We ran PET-MAD-S 1.6 (machine-learned potential) on D022 NbPd3 and found that its volume per atom is 15.3 Å³ per atom. In experiments on it, the volume is 15.01 Å³/atom (diffraction).
We ran PET-OMat-S (machine-learned potential) on NiAu8 (I4/mmm, No. 139) (uniaxial strain ε = +2% along [100]) and found that its volume per atom is 17.2 Å³ per atom.
We ran OFR2 on MnAl (P4/mmm) (-1.5% uniaxial strain along [110]) and found that its volume per atom is 12.9 Å³ per atom.
When SnGeSe2 (R-3m, No. 166) (uniaxial strain ε = +2% along [11-20]) is calculated with PET-OMat-S (machine-learned potential), the volume per atom is 25.3 Å³ per atom.